Simulation summary

In the lab, unstrained Cu2ZnGeSe4 (I-42m) shows a volume of 21.73 Å³/atom (diffraction). r2SCAN predicts that stannite-type Cu2ZnGeSe4 (under biaxial strain of -1% in the (001) plane) has a V/N of 22 Å³ per atom.